DFT results

## BaTl2Te4 (P4/nbm)
PET-OMAD-S (machine-learned potential) results
lowest zone-centre optic mode frequency (negative when imaginary): 29.93 cm⁻¹

## Cs4Sn3PbSb4 (P3m1)
HSE results
theoretical energy band gap: 0.48 eV

## TiAg (Pmma), ε_biax = +1.2% in the (010) plane
HSE results
magnetic moment per atom: 0.74 Bohr magnetons per atom

## Al4NP2As (Pmm2), under uniaxial strain of +1% in the [001] direction
GGA-PBEsol results
theoretical lowest direct bandgap: 0.697 eV

## Au2AgZn (P4/mmm), P = 3 GPa
r²SCAN results
lowest zone-centre optic mode frequency (negative when imaginary): 65.74 cm⁻¹

## LaLi2InO4 (P-3m1)
r2SCAN+D3(BJ)-ATM results
conduction-band effective mass: 0.40 m₀

## Ga5Al3TeSe7 (P3m1), -0.75% biaxial strain in the (0001) plane
PET-OMat-S+D3(BJ) (machine-learned potential) results
energy relative to the unstrained structure: 0.941 meV per atom
⟨σ_∥⟩ (tension positive): -0.815 GPa

## alpha2-Ti3Ga
GGA-PBEsol results
remark: without LO-TO splitting
highest phonon wavenumber at q = 0 (without LO–TO splitting): 288 cm⁻¹

## YCuRh2C (P4/mmm)
r²SCAN results
DOS within ~0.2 eV of E_F: 0.620 states/eV per atom

## TaPt (Pmma)
GGA-PBEsol results
remark: without LO-TO splitting
highest phonon wavenumber at q = 0 (without LO–TO splitting): 181 cm⁻¹

## Ni2In3 (P-3m1), uniaxial strain ∥ [11-20]: +1.6%, transverse dimensions constant
LDA (VWN) results
theoretical energy band gap: 0.00 eV

## TlK2InCl4 (P2/m)
HSE results
theoretical energy band gap: 3.97 eV

## Hf3Au2 (I4/mmm)
r2SCAN+SOC results
theoretical energy band gap: 0.00 eV

## Al5PSb4 (R3m)
r2SCAN+SOC results
enthalpy of formation: -0.31 eV/atom

## Mg3TaN3 (Cmcm), +2% biaxial strain in the (100) plane, other dimensions held
r2SCAN+SOC results
energy relative to the unstrained structure: 6.256 meV per atom
⟨σ_∥⟩ (tension positive): 3.407 GPa

## BaHBrCl (Pm), -0.5% biaxial strain in the (001) plane
r²SCAN results
theoretical lowest direct bandgap: 5.645 eV

## BaAlSnH (P3m1)
RPA@r2SCAN results
enthalpy of formation: -0.62 eV/atom

## PdS2Cl6 (P-1), at 1 GPa
rVV10 results
theoretical energy band gap: 1.27 eV

## Ba2AgN (R3m)
PET-OMat-S (machine-learned potential) results
modulus of rigidity (Hill average): 12.45 GPa
aggregate Young's modulus Y (VRH): 32.69 GPa
single-crystal elastic constant C11: 42.54 GPa
single-crystal elastic constant C12: 25.54 GPa
single-crystal elastic constant C13: 16.99 GPa
single-crystal elastic constant C33: 57.78 GPa

## TiNiCuAl (F-43m), P = 4 GPa
r²SCAN results
volume per atom: 12.6 Å3/atom

## Hf3S4Se2 (P3m1)
rVV10 results
conduction-band effective mass: 0.62 m₀

## Ba2CoGe (Cm)
r²SCAN results
remark: doubtful
max. atomic spin moment m_s: 1.823 μB

## HfV2C2 (R-3m)
HSE results
remark: without LO-TO splitting
highest phonon wavenumber at q = 0 (without LO–TO splitting): 656 cm⁻¹

## Mn2OSe (P3m1), at 1 GPa
GGA-PBEsol results
magnetic moment per atom: 0.80 Bohr magnetons per atom

## MgNiAl2 (Cmcm)
GGA-PBEsol results
DOS within ~0.2 eV of E_F: 0.356 states/eV per atom
modulus of rigidity (Hill average): 46.52 GPa
aggregate Young's modulus Y (VRH): 119.7 GPa
Hill-averaged Poisson ratio: 0.286
aggregate compressional wave velocity V_P: 6.506 km s⁻¹
isotropic aggregate V_S: 3.560 km s⁻¹

## δ′-niobium nitride, under uniaxial strain of +1.6% in the [0001] direction
HSE results
lowest zone-centre optic mode frequency (negative when imaginary): 179.2 cm⁻¹

## CaGe2Br6 (R-3m)
rVV10 results
modulus of rigidity (Hill average): 9.87 GPa
aggregate Young's modulus Y (VRH): 25.47 GPa
single-crystal elastic constant C11: 42.99 GPa
single-crystal elastic constant C12: 14.05 GPa
single-crystal elastic constant C13: 12.26 GPa

## HfPt2Se5Te (P3m1), ε_biax = -1.6% in the (0001) plane
HISS results
theoretical energy band gap: 0.65 eV

## ordered AlP0.875As0.125 (F-43m)
GGA-PBEsol results
remark: without LO-TO splitting
highest phonon wavenumber at q = 0 (without LO–TO splitting): 429 cm⁻¹

## LaCu4Pd (F-43m)
r²SCAN results
volumetric mass density: 8.992 g/cc
nearest-neighbor distance averaged over all atoms: 2.657 Å
lattice parameter a: 7.173 Å
average distance from the Cu site to its 6 nearest neighbors: 2.536 Å

## aluminum oxychloride (Pmmn)
r2SCAN+D3(BJ) results
volume per atom: 14.7 Å3/atom
observed: volume 16.71 Å³/atom (diffraction)

## silver carbonate (P21/m)
GGA-PBEsol results
volume per atom: 12.3 Å3/atom
observed: volume 12.57 Å³/atom (diffraction)